Calculated properties

formula  space group  system  method  remark  calculated E_gap [eV]  lab value
hexagonal GaInSe₃  #194  fixed InGaS₃ cell  r²SCAN  -  0.00  -
rock salt SnSe  -  -  HSE06@PBE  -  0.00  SnSe (B29, Pnma): band gap 0.88 eV
NaInTe2  I4/mcm  -  HSE06@PBE  -  1.30  -
1T-HfS₂  -  -  LDA  -  0.58  band gap 1.96 eV (indirect)
orthorhombic Zr₂PbBaO₆  #25  -  HSE06@PBE  -  4.95  -
orthorhombic InKOSe  #25  +2.4% axial strain along [100] at fixed cross-section  GGA-PBEsol  -  0.00  -
monoclinic GeSiN₂O  #4  -  HSE06@PBE  -  5.36  -
B2 MnNi  -  -  SCAN  -  0.00  MnNi (L1_0, P4/mmm): band gap 0 eV (a metal, no gap)
trigonal GeBi₂Sb₂Te₇  #156  -  r²SCAN+rVV10+SOC  doubtful: the gap is so narrow that the bands may be crossed or inverted  0.02  -
hexagonal TiSiC₂  #186  -  HSE  -  1.88  -
rhombohedral Ti₄TaC₅  #166  +3% uniaxial strain parallel to [0001]  GGA-PBEsol  -  0.00  -
trigonal ZnGePAs  #156  -  rSCAN  -  0.00  -
NbRe3S4Te4  R3m  -  r²SCAN  -  0.00  -
ScGe2SbTe5  P3m1  -0.8% biaxial strain in the (0001) plane  B3LYP  doubtful: the step to a band edge, which was taken from another method's bands, may not hold here  1.11  -
zinc-blende InP  F-43m  -  GGA-PBEsol  -  0.57  band gap 1.34 eV (zincblende, 300 K)
WS₂  -  ultrathin sheet, uniaxial strain of +1.5% parallel to the shortest primitive vector  rSCAN  -  0.00  -
MgCd5As4  P-42m  -  GGA-PBE  -  0.00  -
WSe3  P4/ncc  -0.5% biaxial strain in the (001) plane  GFN1-xTB (tight binding)  doubtful: it relaxed to a cell whose proportions differ from the given one's by over 8%  0.44  -
rhombohedral InScN₂  #166  +1.5% axial strain along [0001] at fixed cross-section  GGA-PBEsol  -  1.70  -
orthorhombic SnSi₃O₈  #71  -  GGA-PBE  -  3.29  -
tetragonal YSi₂NbO₈  #119  -  HSEsol  -  4.20  -
orthorhombic Ti₂CN  #25  ε_biax = +2.4% in the (100) plane  r²SCAN  -  0.00  -
tetragonal In₈RhLa₂  #123  -  GGA-PBEsol  -  0.00  -
Zn2Sn3O8  C2/m  at 1.5 GPa  PBE0@PBE  -  4.01  -
hexagonal Ge₃P₄  #176  -  HSE  -  0.00  -
trigonal ZnHgS₂  #156  +1% biaxial strain parallel to (101̄0), zero out-of-plane strain  PBE+D3(BJ)  -  0.52  -
orthorhombic Sn₃HfO₈  #47  ε_biax = +3% in the (010) plane  HSE06@PBE  -  2.85  -
orthorhombic Ag₂Se  #64  -  GGA-PBE  doubtful: it relaxed to a cell whose proportions differ from the given one's by over 8%  0.00  Ag2Se (P212121): band gap 0.2 eV (polycrystal)
orthorhombic Al₂Os  #71  -  GGA-PBEsol  -  0.00  -
monoclinic Sn₅CdS₆  #6  +1.5% biaxial strain parallel to (010), zero out-of-plane strain  rVV10  -  0.62  -
Mo2SSe2Te  P3m1  +0.5% biaxial strain in the (0001) plane  PBE0@PBE  -  1.67  -
Ga3InN4  Cm  -  HSE06@PBE  -  1.93  Ga3InN4 (alloy, P63mc): band gap 2.55 eV (film, 105 nm, 295 K, optical transmission)